First-principles data

CuK2SbCl6 (space group #225) / r2SCAN+rVV10 / formation energy from the elements: -1.46 eV atom⁻¹
Ga3K2Te4 (space group #12) / DFT (r2SCAN) / formation energy from the elements: -0.75 eV atom⁻¹
CrB-type MoB, (1 3 0) face / DFT (r2SCAN) / surface formation energy: 2.77 J/m²
half-Heusler HfNiSn (space group F-43m) / DFT (r2SCAN) / mean atomic volume: 18.7 Å³ per atom; vs experiment: volume 18.76 Å³/atom (diffraction)
BeBO2F (space group #4) / DFT (PBE) / magnetic moment per atom: 0.00 Bohr magnetons per atom
Mn3Co2Si3 (space group Pn-3m) / DFT (PBE) / magnetic moment per atom: 0.38 Bohr magnetons per atom
NbCuN2 (space group #166) / r2SCAN+rVV10 / mean atomic volume: 12.3 Å³ per atom
Au6GdSi2 (space group #123) / DFT (PBE) / bulk modulus B0: 114 GPa
TlLuSe2 (space group R-3m), start: r²SCAN / GW (G₀W₀@r2SCAN) / calculated electronic band gap: 1.89 eV
Gd2IrPt3 (space group R-3m) / DFT (r2SCAN) / shear modulus of elasticity: 78 GPa / tensile modulus: 204 GPa
GaHf5Sb3 (space group #193) / DFT (PBE) / calculated electronic band gap: 0.00 eV
ReYB2 (space group #62) / DFT (r2SCAN) / crystal density: 9.75 g/cm3 / energy relative to competing phases: -10 meV/atom / cohesive energy: 6.59 eV atom⁻¹ / D(EF): 0.12 per eV per atom
KLaC2O6 (space group #26) / DFT (PBE) / crystal density: 3.48 g/cm3 / energy relative to competing phases: 9 meV/atom / cohesive energy: 6.11 eV atom⁻¹
Na11Bi4 (space group P-43m) / DFT (r2SCAN) / formation energy from the elements: -0.46 eV atom⁻¹
Pt4Ti3 (space group #148) / DFT (PBE) / formation energy from the elements: -0.89 eV atom⁻¹
Al2CaSiO6 (space group #9) / DFT (r2SCAN) / electronic part of the relative permittivity at the r²SCAN level: 3.00